Simulation summary

Within PBEsol, a (110)-oriented surface of VTiO4 in Pmma (film thickness 7.9 Å) is found to have a magnetization M of 0.16 μ_B/atom.

Within optPBE-vdW, a (311)-oriented surface of L12 FeNi3 in Pm-3m (film thickness 4.2 Å) is found to have a magnetization M of 1.23 μ_B/atom.

Within HISS, Ga2TiZr2 in P4/mbm is found to have a magnetization M of 0.49 μ_B/atom.

Within LDA, CoNi3 in P6_3/mmc is found to have a magnetization M of 0.87 μ_B/atom. Experiment gives CoNi3 (alloy, Fm-3m) a saturation moment per atom of 0.9625 μB (magnetic induction).

Within HSE06, a thin (10-11)-oriented layer of iron monostannide (FeSn) (~8 Å thick) is found to have a magnetization M of 1.35 μ_B/atom.

Al8Cu2Ni2PtCo3 in I4mm was studied in GAM, where its magnetization M equals 0.12 μ_B/atom.

Within HSE06, Fe4PtPd2Ni3 in P4mm is found to have a magnetization M of 1.63 μ_B/atom.

Within rev-vdW-DF2, PtMnSeS3 in Pm (remark: not the ground state; doubtful: it relaxed to a cell whose proportions differ from the given one's by over 8%) is found to have a magnetization M of 0.46 μ_B/atom.

Within r2SCAN+rVV10, a (110)-oriented surface of Co2IrW in Cmcm (film thickness 9.1 Å) is found to have a magnetization M of 0.60 μ_B/atom.

A (010)-oriented surface of Al5NiCo2Ru2 in Amm2 (film thickness 8.1 Å) was studied in r²SCAN, where its magnetization M equals 0.14 μ_B/atom.

Ni6PtCoMn in Cm was studied in LDA, where its magnetization M equals 0.91 μ_B/atom.

A (110)-oriented surface of Cu2NiIr in P4mm (film thickness 3.7 Å) was studied in PBEsol, where its magnetization M equals 0.37 μ_B/atom.

Within PBEsol, a (110)-oriented surface of BiInCuCo in Pmc2_1 (film thickness 16.1 Å) is found to have a magnetization M of 0.16 μ_B/atom.

Within PBEsol, Co4Ni2Pt3Cu in Cm is found to have a magnetization M of 0.93 μ_B/atom.

Within PBEsol, Ti4Fe3Ir in P4/mmm is found to have a magnetization M of 0.06 μ_B/atom.

Co3Fe2Ge in P-3m1 was studied in r²SCAN, where its magnetization M equals 1.80 μ_B/atom.